With revPBE+D3, we obtain for GdAgGe (P$\bar{6}$2m, No. 189) a lattice parameter a of 7.061 Å and a unit-cell parameter c of 4.198 Å. Experimentally, GdAgGe (P-62m) has a = 7.165, c = 4.234 Å (diffraction).
With B3LYP, we obtain for RbBi$_2$ (Fd$\bar{3}$m, No. 227) a lattice parameter a of 9.835 Å. When it is measured, a = 9.586 Å (cubic MgCu2-type Laves phase, time-of-flight neutron powder diffraction).
With HSE06, we obtain for alpha-aluminum oxide hydroxide a lattice parameter a of 9.406 Å, a b-axis length of 2.839 Å and a unit-cell parameter c of 4.404 Å. In experiments on it, a = 9.421, b = 2.845, c = 4.401 Å (diffraction, on the paper's own axes).
With PBE0, we obtain for cubic rubidium tetrahydroborate (F$\bar{4}$3m, No. 216) a lattice parameter a of 6.986 Å.
Calculations on α-iron tetraphosphide with r²SCAN-L yield a lattice parameter a of 4.637 Å, a b-axis length of 13.700 Å, a unit-cell parameter c of 7.021 Å and a β of 101.53 deg.
Calculations on yttrium hypocarbide electride with vdW-DF2 yield a lattice parameter a of 3.670 Å and a unit-cell parameter c of 18.421 Å. As measured, it has a = 3.617, c = 17.96 Å (anti-CdCl2 type).
With HSE06+D3, we obtain for Co3O4 (Fd-3m) (remark: D3 may have made this false) a lattice parameter a of 8.008 Å. Experimentally, Co3O4 (Fd-3m) has a = 8.11 Å (spinel).
With RPBE, we obtain for CsYZnSe$_3$ (Cmcm, No. 63) a lattice parameter a of 4.250 Å, a b-axis length of 16.787 Å and a unit-cell parameter c of 11.189 Å. When it is measured, a = 4.141, b = 15.815, c = 10.928 Å (153 K, diffraction, on the paper's own axes).
With OFR2, we obtain for half-Heusler titanium nickel stannide (F$\bar{4}$3m, No. 216) a lattice parameter a of 5.880 Å. Experiment gives it a = 5.941 Å (quoted from Jeitschko).
Calculations on orthorhombic cesium lead tribromide (Pnma, No. 62) with optB86b-vdW (remark: it relaxed far from the starting structure) yield a lattice parameter a of 8.501 Å, a b-axis length of 11.776 Å and a unit-cell parameter c of 7.847 Å. Experimentally, CsPbBr3 (Pnma) has a = 5.874 Å (perovskite, on the paper's own axes).
With HSEsol, we obtain for Na2In2GeS6 (Cc) a lattice parameter a of 12.041 Å, a b-axis length of 7.895 Å, a unit-cell parameter c of 12.280 Å and a β of 108.60 deg. Experimentally, it has a = 12.165, b = 7.821, c = 12.236 Å (single crystal, 293 K, single-crystal X-ray diffraction, on the paper's own axes).
With HSE06+D3, we obtain for Cs$_3$Cu$_2$I$_5$ (Pnma, No. 62) a lattice parameter a of 9.942 Å, a b-axis length of 11.411 Å and a unit-cell parameter c of 14.043 Å. Measurements on it find a = 10.174, b = 11.653, c = 14.362 Å (diffraction, on the paper's own axes).
With optB88-vdW, we obtain for B2 IrAl a lattice parameter a of 3.016 Å. Measurements on IrAl (Pm-3m) find a = 2.983 Å (powder).
With LDA, we obtain for C40 tantalum disilicide (P6$_4$22, No. 181) a lattice parameter a of 4.732 Å and a unit-cell parameter c of 6.517 Å. In the lab, it shows a = 4.77, c = 6.55 Å.
With vdW-DF2, we obtain for orthorhombic vanadium hemicarbide a lattice parameter a of 4.592 Å, a b-axis length of 5.864 Å and a unit-cell parameter c of 5.112 Å. When it is measured, a = 4.57, b = 5.742, c = 5.026 Å (diffraction, on the paper's own axes).
With HSEsol, we obtain for montebrasite (LiAl(PO$_4$)(OH)) a lattice parameter a of 4.996 Å, a b-axis length of 5.163 Å, a unit-cell parameter c of 6.992 Å, an interaxial angle alpha of 106.48 deg, a β of 109.25 deg and a γ of 98.04 deg. Experimentally, LiAl(PO4)(OH) (P-1) has a = 5.18, b = 7.15, c = 5.04 Å (triclinic montebrasite, structure determination from earlier work, on the paper's own axes).
Calculations on gold monoiodide (P4$_2$/ncm, No. 138) with r²SCAN+D3 yield a lattice parameter a of 4.289 Å and a unit-cell parameter c of 14.053 Å. Measurements on it find a = 4.36 Å (AuI type, tetragonal).
Calculations on epsilon-iron monosilicide with r²SCAN+D3 yield a lattice parameter a of 4.383 Å. When FeSi (P213) is measured, a = 4.486 Å (B20 cubic chiral, single crystal, 300 K, single-crystal X-ray diffraction).
Calculations on CsYCdSe$_3$ (Cmcm, No. 63) with BEEF-vdW yield a lattice parameter a of 4.327 Å, a b-axis length of 16.439 Å and a unit-cell parameter c of 11.283 Å. In the lab, it shows a = 4.239, b = 15.819, c = 11.064 Å (153 K, diffraction, on the paper's own axes).
Calculations on neodymium tetraboride (P4/mbm, No. 127) with vdW-DF-cx yield a lattice parameter a of 7.221 Å and a unit-cell parameter c of 4.104 Å. As measured, it has a = 7.219, c = 4.102 Å (tetragonal).
Calculations on B11 ZrAg (P4/nmm, No. 129) with vdW-DF2 yield a lattice parameter a of 3.580 Å and a unit-cell parameter c of 6.826 Å. In experiments on it, a = 3.471, c = 6.603 Å (B11).
Calculations on half-Heusler zirconium nickel stannide (F$\bar{4}$3m, No. 216) with PBEsol yield a lattice parameter a of 6.071 Å. Experiment gives ZrNiSn (F-43m) a = 6.11 Å (half-Heusler, MgAgAs type).
With PBEsol, we obtain for phenakite-type lithium tetrafluoroberyllate a lattice parameter a of 13.334 Å and a unit-cell parameter c of 8.906 Å. As measured, it has a = 13.29, c = 8.91 Å (diffraction).
Calculations on CaF2-type cobalt disilicide with r²SCAN+D4 yield a lattice parameter a of 5.299 Å. Experiment gives it a = 5.365 Å (cubic).
With r²SCAN+rVV10, we obtain for potassium vanadium trioxide (Pbcm, No. 57) a lattice parameter a of 5.114 Å, a b-axis length of 10.577 Å and a unit-cell parameter c of 5.616 Å. As measured, KVO3 (Pbcm) has a = 5.176, b = 10.794, c = 5.68 Å (diffraction, on the paper's own axes).
Calculations on cubanite (CuFe$_2$S$_3$) with BEEF-vdW yield a lattice parameter a of 6.291 Å, a b-axis length of 11.111 Å and a unit-cell parameter c of 6.460 Å. In experiments on it, a = 6.231, b = 11.117, c = 6.467 Å (single crystal, 293 K, single-crystal X-ray diffraction, on the paper's own axes).
Calculations on 3R-zirconium(II) chloride with r²SCAN+D4 yield a lattice parameter a of 3.397 Å and a unit-cell parameter c of 19.695 Å. In experiments on it, a = 3.38 Å (3-layer polytype).
Calculations on Li$_2$In$_2$SiSe$_6$ (Cc, No. 9) with PBE0 yield a lattice parameter a of 12.750 Å, a b-axis length of 7.471 Å, a unit-cell parameter c of 12.698 Å and a β of 109.70 deg. As measured, Li2In2SiSe6 (Cc) has a = 12.621, b = 7.379, c = 12.58 Å (single crystal, 296 K, single-crystal diffraction, on the paper's own axes).
With HSE06+D3, we obtain for CeNi$_2$Al$_3$ (P6/mmm, No. 191) a lattice parameter a of 5.253 Å and a unit-cell parameter c of 3.956 Å. When it is measured, a = 5.329, c = 4.052 Å (polycrystal, powder X-ray diffraction).
With RPBE, we obtain for Bi$_2$Ge$_3$O$_9$ (P6$_3$/m, No. 176) a lattice parameter a of 7.276 Å and a unit-cell parameter c of 10.460 Å. When it is measured, a = 7.006, c = 9.786 Å (diffraction).
Calculations on hexagonal vanadium diboride with revTPSS yield a lattice parameter a of 2.983 Å and a unit-cell parameter c of 2.993 Å. As measured, VB2 (P6/mmm) has a = 2.998, c = 3.056 Å (C32, V-rich).
With RPBE, we obtain for KCu$_3$S$_2$ (C2/m, No. 12) a lattice parameter a of 14.878 Å, a b-axis length of 3.981 Å, a unit-cell parameter c of 8.603 Å and a β of 113.81 deg. Experimentally, KCu3S2 (C2/m) has a = 14.773, b = 3.946, c = 8.182 Å (single crystal, X-ray diffraction, on the paper's own axes).